DFT results

Within HSE06, arsenic incorporated on the phosphorus sublattice (2-fold site) in AlP3Si (space group No. 62) (site fraction 1/24) is found to have a calculated largest gap near EF of 0.823 eV and a calculated energy gap between occupied and unoccupied states of 0.823 eV.

Within LDA, Ru substituting for Si in ZrSiO4 (space group I41/amd) (1 in 8) is found to have a calculated largest gap near EF of 1.286 eV and a calculated energy gap between occupied and unoccupied states of 0.055 eV. In experiments on undoped ZrSiO4 (I41/amd), the band gap is 7.1 eV (estimate from synchrotron-excited luminescence spectra).

Within PBEsol0, Zn5S3Te2 (space group R3m) is found to have a calculated largest gap near EF of 1.774 eV and a calculated energy gap between occupied and unoccupied states of 1.774 eV.

Within vdW-DF-cx, AgVO3 (space group P1) is found to have a calculated largest gap near EF of 1.558 eV and a calculated energy gap between occupied and unoccupied states of 1.558 eV.